AgMgNaS4Sn (I-4) | MACE-MPA-0 (machine-learned potential) | C44: 15.62 GPa | ν_VRH: 0.358
Eu4PdPt (C2/m) | DFT (r2SCAN) | incompressibility: 18 GPa
Ta2MoWN4 (Amm2) | rMS-RPBEl | volume per atom: 10 Å3/atom
As2SrZn2 (P-3m1), using the SrZn2P2 cell parameters | DFT (LDA) | theoretical min. direct gap: 0.659 eV
Pt3Mg (Cmmm) | DFT (PBEsol) | mean density of states in a window of roughly ±0.2 eV centred on EF: 0.695 states/eV per atom | mean Fermi velocity ⟨vF⟩: 5.312 10⁵ m/s | Voigt–Reuss–Hill shear modulus: 87.61 GPa | E_VRH: 231.4 GPa | direction-averaged ωp: 7.161 eV | direction-averaged ρλ: 6.456 10⁻¹⁶ Ω m²
Ca3Zn2P4 (C2/m) | DFT (PBEsol) | wavenumber of the lowest-lying optical phonon at the Brillouin zone centre (negative if imaginary): 102.3 cm-1
Ni2Si2Zr (I4/mmm), biaxially strained by -0.75% in the (110) plane | PET-OMat-S (machine-learned potential) | elastic strain energy: 1.338 meV/atom | average in-plane stress (tensile positive): -2.059 GPa
AuCo4Lu (F-43m) | DFT (PBEsol) | largest single-site spin moment (m_max): 1.498 μ_B | ν_VRH: 0.323 | polycrystalline P-wave velocity: 4.678 km s⁻¹ | S-wave velocity of the polycrystalline material: 2.391 km s⁻¹ | Debye temperature derived from elastic moduli: 336.4 K
Ca3EuSn8 (P-3m1) | HISS | mean density of states in a window of roughly ±0.4 eV centred on EF: 0.114 states/eV per atom | spin polarization P close to the Fermi level: 6.78 % | Γ-point frequency of the computational cell's topmost phonon branch: 178.3 cm-1 | largest single-site spin moment (m_max): 7.019 μ_B | mixing energy relative to CaSn2 and EuSn2 in the P-3m1 structure: -0.866 meV/atom
Cu3Au-type MnNi3, +2% strain applied along the [110] axis | DFT (LDA) | mean density of states in a window of roughly ±0.2 eV centred on EF: 1.052 states/eV per atom | mean Fermi velocity ⟨vF⟩: 2.567 10⁵ m/s | spin polarization P close to the Fermi level: -1.96 % | largest single-site spin moment (m_max): 3.417 μ_B [observed: unstrained MnNi3 (Pm-3m): ordered moment = 3.2 μB (for Mn, ordered alloy)]
Li2TlAsO4 (I-42m) | DFT (r2SCAN) | static dielectric constant ε0: 12
Ag4HfMg (Cmmm), 3 GPa | OFR2 | mean density of states in a window of roughly ±0.2 eV centred on EF: 0.386 states/eV per atom
Ge4SiSn7 (P3m1), biaxially strained by +0.8% in the (0001) plane | DFT (PBEsol) | wavenumber of the lowest-lying optical phonon at the Brillouin zone centre (negative if imaginary): 26.11 cm-1
open-framework elemental silicon (Si24), -1.6% strain applied along the [010] axis | DFT (r2SCAN) | volume per atom: 22 Å3/atom [observed: unstrained Si (Fd-3m): volume = 20.02 Å³/atom (298 K, diffraction)]
Cd2MgSTe2 (P3m1) | N12 | wavenumber of the lowest-lying optical phonon at the Brillouin zone centre (negative if imaginary): 28.79 cm-1
delafossite copper aluminum dioxide (R-3m) | DFT (LDA) | ε∞ (isotropic average): 5.710 | zero-frequency electronic refractive index (directional average): 2.390 | birefringence (ne − no): -0.352 [observed: electronic permittivity = 3.6 (single crystal, along c, refractive index from interference fringes)]